Ba2ThTiO6 in R-3 by r2SCAN meta-GGA -> formation energy -3.5 eV/atom
NaBiP2Se6 in P21 by r2SCAN meta-GGA -> formation energy -0.4 eV/atom
AlCl2N3 in C2/m by r2SCAN+rVV10 -> formation energy -0.7 eV/atom
tetragonal germanium dioxide by HSE06 hybrid DFT -> formation energy -1.7 eV/atom [measured: formation enthalpy = -2 eV/atom (α, tetragonal)]
Bi6Li5 in Immm by DFT (PBE) -> formation energy -0.3 eV/atom
COY2 in R-3m by r2SCAN meta-GGA -> formation energy -1.9 eV/atom
scheelite-type sodium perrhenate by r2SCAN meta-GGA -> formation energy -2.0 eV/atom [measured: formation enthalpy = -1057 kJ/mol (evaluated thermochemical data)]
MgRh4ScTl2 in P4/mmm by r2SCAN meta-GGA -> formation energy -0.5 eV/atom
Na2HfCl6 in P-31m by r2SCAN+rVV10 -> formation energy -2.2 eV/atom [measured: Na2HfCl6 (phase not stated): formation enthalpy = -1857 kJ/mol, or -2.139 eV/atom (298 K)]
LiBiSeBr2 in Cmc21 by r2SCAN+D4 -> formation energy -1.0 eV/atom
Ag2GeMoO6 in R3 by r2SCAN meta-GGA -> formation energy -1.4 eV/atom
Cl6Ra2Sr in P-6 by r2SCAN+rVV10 -> formation energy -2.9 eV/atom
GaGeSr6 in R-3 by r2SCAN meta-GGA -> formation energy -0.3 eV/atom
LaO6W2 in P4/mmm by r2SCAN meta-GGA -> formation energy -2.6 eV/atom
AgYTe2 in P-421m by DFT (PBE) -> formation energy -0.9 eV/atom
RbK2TbCl6 in R3 by r2SCAN meta-GGA -> formation energy -2.4 eV/atom
Ge2TeBr2 in R-3m by r2SCAN+rVV10 -> formation energy -0.3 eV/atom
AgCsO2 in Cmcm by r2SCAN meta-GGA -> formation energy -0.8 eV/atom
aluminum arsenate (AlAsO4) in I-4 by r2SCAN meta-GGA -> formation energy -2.1 eV/atom [measured: AlAsO4 (P3121): formation enthalpy = -1431.1 kJ/mol (298.15 K)]
Li2Mg2NP in R-3m by r2SCAN+rVV10 -> formation energy -0.6 eV/atom
Be12Re in I4/mmm by r2SCAN meta-GGA -> formation energy -0.1 eV/atom
SrMo2O6 in Fm-3m by r2SCAN meta-GGA -> formation energy -2.5 eV/atom
NaP3Si2 in Cmc21 by r2SCAN+rVV10 -> formation energy -0.3 eV/atom
Tl(CN)2 in I41/a by r2SCAN meta-GGA -> formation energy 0.6 eV/atom